Simulation summary

Within PET-OMat-S+D3(BJ) (machine-learned potential), a neutral Hf vacancy (V_Hf) (site 2 of 2) in Hf3ZrO8 (space group No. 121) (24-atom cell, from the pure elements) is found to have a formation enthalpy of 16.7 eV.
Within MACE-MPA-0 (machine-learned potential), Ru3NiPt2Al6 (space group No. 65) is found to have a G_VRH of 95.57 GPa, a modulus of elasticity (Hill average) of 247.9 GPa, a Poisson's ratio (Voigt–Reuss–Hill average) of 0.297, a polycrystalline longitudinal elastic wave velocity vl of 5.974 km s⁻¹, a speed of sound (shear waves, polycrystal) of 3.209 km s⁻¹ and a Debye characteristic temperature from elastic data of 446.6 K.
alpha-NiS (space group P63/mmc) was studied in LDA, where its V/N equals 13 Å^3/atom. Measurements on it find a volume of 13.60 Å³/atom (diffraction).
ReSTe(001) surface (space group No. 216) (15.3 Å film) was studied in HSE03, where its computed E_gap equals 0.0 eV.
Within GGA-PBE, a Br-for-Te substitution (Br_Te) (next to 2 Mo and 1 W) in a sheet of WMoTe4 (12.5% Br) (remark: doubtful) is found to have an E_vac − EF of 4.0 eV.
Within GGA-PBEsol, PtCuAl3(11-20) surface (space group No. 156) (8.5 Å film) is found to have a density of states within about 0.2 eV of the Fermi energy of 0.295 states/eV per atom.
Si substituting for As in LiAsF6 (space group R-3) (1 in 4) was studied in GGA-PBEsol (remark: doubtful: two programs disagree under PBEsol), where its ΔE_sub equals -2.3 eV.
Within GGA-PBEsol, a neutral K vacancy (V_K) in KNaTiO3 (space group No. 15) (36-atom cell) is found to have a mean radial shift ⟨Δr⟩ of the defect's first neighbours (negative if inward) of 0.136 Å and a maximum host-atom displacement Δr_max of 0.194 Å.
Within SevenNet-0 (machine-learned potential), Y4O4BrCl3 (space group No. 107) is found to have an incompressibility of 28 GPa.
Within LDA, a nanosheet of nickel bromide (NiBr2) is found to have a largest local magnetic moment (spin contribution) of 1.314 μB.
theta-alumina(100) surface (11.6 Å film) was studied in GGA-PBE, where its valence band maximum below the vacuum level equals 6.9 eV.
Within GFN1-xTB (tight binding), TaNbW12 (space group No. 65) is found to have an incompressibility of 287 GPa.
wurtzite HgTe (space group P63mc) was studied in SevenNet-l3i5 (machine-learned potential), where its V/N equals 37 Å^3/atom. As measured, HgTe (F-43m) has a volume of 33.85 Å³/atom (diffraction).
Ni2GeSi(100) surface (space group No. 4) (9.3 Å film) was studied in GGA-PBE, where its E_vac − EF equals 4.6 eV.
Within PBE+D3(BJ), MoSSe (space group No. 156) is found to have a computed widest gap in the density of states around EF of 0.584 eV and a computed occupied-unoccupied gap of 0.584 eV. In experiments on MoSSe (P3m1), the optical gap is 1.78 eV (film, 1 layer, 0 K, photoluminescence of the neutral exciton).
Within GGA-PBE, the (001) surface of OsSe2 (space group Pa-3) (11.9 Å film) (remark: doubtful: it includes the strain energy of another functional's geometry) is found to have a surface energy of 1.1 J/m².
Within PET-OMat-S (machine-learned potential), lanthanum hexaboride (LaB6) (space group No. 221) is found to have an E_form of -0.6 eV/atom. As measured, it has a formation enthalpy of -400.4 kJ/mol (298 K, solution calorimetry in Pt).
A Cd-for-In substitution (Cd_In) (site 1 of 3) in In3AlO6 (space group No. 146) (1 in 12) was studied in r²SCAN, where its computed widest gap in the density of states around EF equals 2.261 eV and its computed occupied-unoccupied gap equals 0.000 eV.
Within rev-vdW-DF2, In5P2As3(11-20) surface (space group No. 160) (6.5 Å film) (remark: doubtful: it includes the strain energy of another functional's geometry) is found to have a surface energy of 0.7 J/m².
Within GGA-PBEsol, Sb4AsPS4(010) surface (space group No. 8) (7.9 Å film) is found to have a valence band maximum below the vacuum level of 5.2 eV.
Within PBE0@PBE, a nanosheet of monoclinic gallium telluride (1 layer) is found to have a computed Eg^dir of 2.667 eV. When GaTe (C2/m) is measured, the band gap is 1.67 eV (nanostructure, 4 layers, room-temperature photoluminescence peak).
Ga4Sb2AsP (space group No. 111) was studied in LAK, where its V/N equals 26 Å^3/atom.
RbScO2(11-20) surface (space group No. 166) (9.6 Å film) was studied in PET-MAD-S 1.6 (machine-learned potential), where its surface energy equals 0.8 J/m².
Within mBJ, magnesium cyanamide (MgCN2) (space group No. 12) is found to have a computed E_gap of 5.0 eV.